First-principles data

crystal  symmetry  system  lab value  method  remark  result
MnTiO4  P21/c, No. 14  -2% (001) biaxial strain  -  GGA-PBEsol  doubtful  orientationally averaged effective hole mass (harmonic average) 1.798 m0
β-lutetium pyrosilicate  -  under +3.38% shear between [001] and [010]  -  HSE  -  mean nearest-neighbour (NN) spacing 1.729 Å; shortest Si–X distance (X in the first shell) 1.623 Å; distance from silicon to the furthest atom in its first coordination sphere 1.634 Å
VSeTe  P3m1, No. 156  -  -  PBEsol+SOC  -  density of electronic states g(E) within roughly 0.2 eV on either side of the Fermi level 0.772 states/eV per atom; largest atomic spin magnetic moment 1.066 μB; magnitude of the largest atomic orbital magnetic moment 0.007 μB
L12 Pt3Ti  Pm-3m, No. 221  uniaxial strain ∥ [001]: -1%  -  PET-OMAD-S (machine-learned potential)  -  energy relative to the unstrained structure 1.091 meV per atom; axial stress under uniaxial loading (tensile positive) -2.356 GPa
C18H8N4O2  P21/c, No. 14  under 2 GPa pressure  C18H8N4O2 (P21/c) at ambient pressure: volume = 10.16 Å³/atom (296 K, diffraction)  r2SCAN+D3(BJ)  -  V/N 8.8 Å³ per atom
vanadium dioxide  Cmcm, No. 63  +2.25% (001) biaxial strain, out-of-plane dimension fixed  -  HSE  -  largest atomic spin magnetic moment 1.832 μB
silica  I-42d, No. 122  under 6 GPa pressure  SiO2 (P3121) at ambient pressure: volume = 12.56 Å³/atom (diffraction)  r²SCAN  -  V/N 12.3 Å³ per atom
GaTi3C  Pm-3m, No. 221  -  -  rSCAN  -  density of electronic states g(E) within roughly 0.2 eV on either side of the Fermi level 0.576 states/eV per atom
PdNi11V2Ca2  I4/mmm, No. 139  -  -  r²SCAN  -  lattice parameter along the a axis 5.250 Å; lattice parameter c 14.62 Å; density 7.697 g/cm^3; mean nearest-neighbour (NN) spacing 2.497 Å; shortest V–X distance (X in the first shell) 2.480 Å; distance from vanadium to the furthest atom in its first coordination sphere 2.625 Å
HfAu4  I4/mmm  on the lattice of NbAu4  -  GGA-PBEsol  -  density of electronic states g(E) within roughly 0.2 eV on either side of the Fermi level 0.537 states/eV per atom
SnFeCe3  Pm-3m, No. 221  -  -  PET-OMat-S (machine-learned potential)  -  V/N 26.1 Å³ per atom
CoRuSi4  R-3m, No. 166  -  -  GGA-PBEsol  -  V/N 13.6 Å³ per atom
Al2Mo5  R-3m  -  -  EAM (force field)  -  shear modulus (VRH average) 73.73 GPa; aggregate Young's modulus Y (VRH) 193.1 GPa; C11 270.0 GPa; C12 119.5 GPa; C13 117.1 GPa; C33 270.4 GPa
EuBr3  Cmcm  -  -  HSE06+D3(BJ)  -  net spin moment 1.50 Bohr magnetons per atom
Ta2Cr  I4/mmm  +0.5% uniaxial strain along [110]  -  r²SCAN  -  lattice parameter along the a axis 3.125 Å; lattice parameter c 9.725 Å; density 14.48 g/cm^3; mean nearest-neighbour (NN) spacing 2.663 Å; shortest Ta–X distance (X in the first shell) 2.663 Å; distance from tantalum to the furthest atom in its first coordination sphere 3.362 Å
CaRhPtSi2  I-4m2  -  -  r²SCAN  -  density of electronic states g(E) within roughly 0.2 eV on either side of the Fermi level 0.442 states/eV per atom
SnLa2O2  I4/mmm, No. 139  -  -  HISS+SOC  -  calculated VBM–CBM gap 0.00 eV
Co3Ni3Pt2  R3m  -  -  GGA-PBEsol  -  V/N 11.9 Å³ per atom
dichromium carbide  Pnnm, No. 58  -  -  PET-OMat-S (machine-learned potential)  -  V/N 9.8 Å³ per atom
Ca3Sc3Si2TaO14  P321, No. 150  -  -  HSE  -  lattice parameter along the a axis 8.189 Å; lattice parameter c 5.189 Å; density 3.947 g/cm^3; mean nearest-neighbour (NN) spacing 1.880 Å
U2Fe3Sn  P63/mmc  -  -  LDA  doubtful: it includes the strain energy of another functional's geometry  enthalpy of formation -0.07 eV atom⁻¹
monoclinic CBr4  C2/c  at 8 GPa  -  PET-OMAD-S+D3(BJ) (machine-learned potential)  -  minimum optical phonon frequency ω_min at the Γ point (imaginary modes negative) 20.01 cm⁻¹
InBN2  P3m1  -  -  PET-MAD-S 1.6 (machine-learned potential)  -  V/N 10.5 Å³ per atom
Cr2GaNaO8  C2/m, No. 12  -  -  HSE  -  lattice parameter along the a axis 8.575 Å; b 5.447 Å; lattice parameter c 6.951 Å; density 3.321 g/cm^3; mean nearest-neighbour (NN) spacing 1.719 Å; ∠(a, c) of the conventional cell 89.90 °
IrTi3N  Pm-3m, No. 221  -  -  GGA-PBEsol  -  enthalpy of formation -1.18 eV atom⁻¹
CuSbN2  I-42d  -  -  PBEsol+D3  -  C44 49.30 GPa; polycrystalline Poisson's ratio ν (Hill average) 0.382; longitudinal sound velocity vl (polycrystalline) 5.255 km/s; polycrystalline shear wave velocity 2.295 km/s; elastic Debye temperature θD 326.1 K
In2CaGeCl6  R3, No. 146  -  -  GGA-PBEsol  -  V/N 28.3 Å³ per atom
CH8N4O4S  P-1  -  -  vdW-DF3-opt1  -  calculated direct gap Eg,dir 5.319 eV
Pd5Zn3  Cmmm  +1.5% biaxial strain in the (010) plane  -  PET-MAD-S 1.6 (machine-learned potential)  -  energy relative to the unstrained structure 3.420 meV per atom; mean in-plane normal stress in the tension-positive convention 2.501 GPa
Bi2Sc4PSe  P4/mmm, No. 123  -  -  HSE  -  calculated VBM–CBM gap 0.00 eV
Fe4WV5  P4/mmm, No. 123  -  -  TM  doubtful  net spin moment 0.26 Bohr magnetons per atom
Pd2As  Cmc21, No. 36  -3.6% (001) biaxial strain, out-of-plane dimension fixed  -  AM05  -  density of electronic states g(E) within roughly 0.4 eV on either side of the Fermi level 0.344 states/eV per atom